Simulation summary

Q: What does PBEsol give for CuVSe2 [R-3m] (on the lattice of NaVSe2)?
A: The magnetization M is 0.5 μ_B/atom.

Q: What does PBEsol give for zincblende gallium arsenide (-1% [111] uniaxial strain)?
A: The E_strain is 1.034 meV/atom and the longitudinal stress in uniaxial tension (+) or compression (−) is -1.336 GPa.

Q: What does HSE06@PBE give for clinopyroxene magnesium metagermanate (at p = 1.5 GPa)?
A: The calculated electronic band gap is 4.2 eV.
Experiment gives MgGeO3 (Pbca) at ambient pressure an optical gap of 5.68 eV (polycrystal, 295 K, diffuse reflectance).

Task: estimate the PBE result for rock-salt CrN [Fm-3m] (remark: not the ground state).
Answer: D_calc 6.053 g/cm³, average distance from each atom to its closest neighbor 2.084 Å, a-axis lattice constant 4.168 Å and average of the 6 shortest interatomic distances from the Cr site 2.084 Å
Experimentally, CrN (Fm-3m) has a density of 6.12 g/cm³ (fcc) and a = 4.15 Å (B1-NaCl, bulk).

Q: What does LDA give for trigonal ordered GaP0.5Sb0.5 [P3m1]?
A: The mean atomic volume is 24 A^3/atom.

Task: estimate the PBE result for a free-standing 2D crystal of ordered InSe0.5S0.5 (remark: without LO-TO splitting).
Answer: highest phonon wavenumber at q = 0 (without LO–TO splitting) 274 1/cm

Task: estimate the LDA result for rhombohedral Ag1 Ga1 O1 Te1 [R3m].
Answer: D_calc 7.485 g/cm³, average distance from each atom to its closest neighbor 2.498 Å, a-axis lattice constant 3.096 Å, lattice parameter c 25.75 Å and average of the 6 shortest interatomic distances from the Te site 3.089 Å

Task: estimate the PBEsol result for orthorhombic ordered WSi1.5Ge0.5 [Amm2] (+0.8% (001) biaxial strain).
Answer: calculated electronic band gap 0.0 eV